Computed values

## tetragonal S5 Se2 Zn7 (I-4m2)
r²SCAN results
computed smallest direct gap: 2.416 eV

## fluorite-type PtAl2 (Fm-3m), on the lattice of PtGa2
PET-OMat-S (machine-learned potential) results
shear modulus (Hill average): 25.00 GPa
Young's modulus (Hill average): 69.59 GPa
elastic constant C11: 129.4 GPa
elastic constant C12: 96.46 GPa
elastic constant C44: 33.06 GPa
Poisson's ratio (Hill average): 0.392

## rhombohedral In2O3, biaxial ε∥ = -1%, (0001) plane
GGA-PBE results
lattice constant a: 5.525 Å
lattice constant c: 14.92 Å
density: 7.014 g/cm³
mean distance to the nearest neighbour: 2.149 Å
shortest distance from O to its first shell of neighbours: 2.149 Å
longest distance from O to its first shell of neighbours: 2.281 Å
experiment: unstrained In2O3 (rhombohedral, R-3c): density 7.31 g/cm³ (calculated from the unit cell); unstrained In2O3 (α, corundum, R-3c): a = 5.487, c = 14.51 Å

## rock-salt LiCl
r²SCAN results
computed smallest direct gap: 7.441 eV
experiment: optical gap 8.6 eV (lowest absorption peak)

## Sc2GaAlO6 (P-6m2), -0.8% uniaxial strain along [0001]
GGA-PBEsol results
hole mass (harmonic mean over directions): 1.095 m_e
energy relative to the unstrained cell: 0.511 meV/atom
uniaxial stress, positive in tension: -1.661 GPa

## tetragonal Cd1 O4 S1 (I-4)
GGA-PBEsol results
density: 3.249 g/cm³
mean distance to the nearest neighbour: 1.601 Å
lattice constant a: 5.289 Å
lattice constant c: 7.617 Å
mean distance from the Cd site to its 4 nearest neighbours: 2.168 Å
experiment: Cd1 O4 S1 (Pmn21): density 4.692 g/cm³ (293 K)

## trigonal Al3 As1 Sb2 (P3m1)
r2SCAN+rVV10 results
mean electron effective mass: 0.14 electron masses

## AgPb4O4Cl, sheet
GGA-PBEsol results
electron affinity: 2.8 eV

## theta-Al2O3 (C2/m), +1.12% shear strain between [001] and [010]
MACE-MPA-0 (machine-learned potential) results
remark: without LO-TO splitting
highest zone-center phonon frequency: 795 cm⁻¹
experiment: unstrained Al2O3 (corundum, R-3c): highest zone-centre phonon 751 cm⁻¹ (ceramic, Raman backscattering)

## trigonal ordered InTe0.25Se0.5S0.25 (P3m1), P3m1 ordering, 0% unlike pairs
LDA results
remark: doubtful: it includes the strain energy of another functional's geometry
energy relative to the P3m1 order with 25% unlike pairs: 0.610 meV/atom

## trigonal ordered Ge0.4375Si0.5625 (P3m1)
r²SCAN results
computed smallest direct gap: 0.638 eV

## rhombohedral Ag-Cu-Pd-Sn compound AgCuPdSn (R3m), P = 3 GPa
r²SCAN results
lattice constant a: 4.476 Å
lattice constant c: 22.03 Å
density: 10.33 g/cm³
mean distance to the nearest neighbour: 2.647 Å
shortest distance from Ag to its first shell of neighbours: 2.594 Å
longest distance from Ag to its first shell of neighbours: 3.370 Å

## InGa3S4 (P3m1)
HSEsol results
computed band gap: 2.0 eV

## cubic CaTiO3 (Pm-3m)
GGA-PBE results
formation energy: -3.1 eV per atom
experiment: CaTiO3 (Pnma): formation enthalpy -1660.6 kJ/mol (298 K)

## Ti2CO2 (I-4m2), -2.4% biaxial strain in the (110) plane
PBE+D3(BJ) results
energy relative to the unstrained cell: 4.978 meV/atom
mean in-plane stress, positive in tension: -2.590 GPa

## ferruccite (NaBF4) (Cmcm), biaxial ε∥ = +1%, (001) plane
GGA-PBE results
static dielectric constant: 5

## B4NP3 (Pmm2)
GGA-PBE results
mean electron effective mass: 0.39 electron masses

## orthorhombic As1 Os1 P1 (Pmn21)
GGA-PBE results
formation energy: -0.4 eV per atom

## rhombohedral Ni-Cu-Sn compound Ni3Cu3Sn2 (R-3m)
PET-OMat-S (machine-learned potential) results
remark: without LO-TO splitting
highest zone-center phonon frequency: 221 cm⁻¹

## orthorhombic FeCoAs2 (iron cobalt arsenide) (Pmn21), biaxial ε∥ = +2.4%, (001) plane
GGA-PBEsol results
mean in-plane stress, positive in tension: 7.599 GPa

## CoNiAl2 (P4/mmm), -1.2% biaxial strain in the (100) plane
LDA results
remark: without LO-TO splitting
highest zone-center phonon frequency: 409 cm⁻¹

## Bi4 Sb2 Te9, two-dimensional structure, -1% in-plane biaxial strain
PET-OMat-S+D3(BJ) (machine-learned potential) results
energy relative to the unstrained cell: 1.299 meV/atom
mean in-plane stress, positive in tension: -0.642 N/m

## cubic Ca2Si (calcium silicide) (Fm-3m)
r²SCAN results
volume: 31 Å³ per atom

## cubic CuBr (copper bromide) (Fm-3m)
LDA results
bulk modulus: 80 GPa
experiment: CuBr (F-43m): bulk modulus 36.6 GPa (powder, high-pressure neutron diffraction)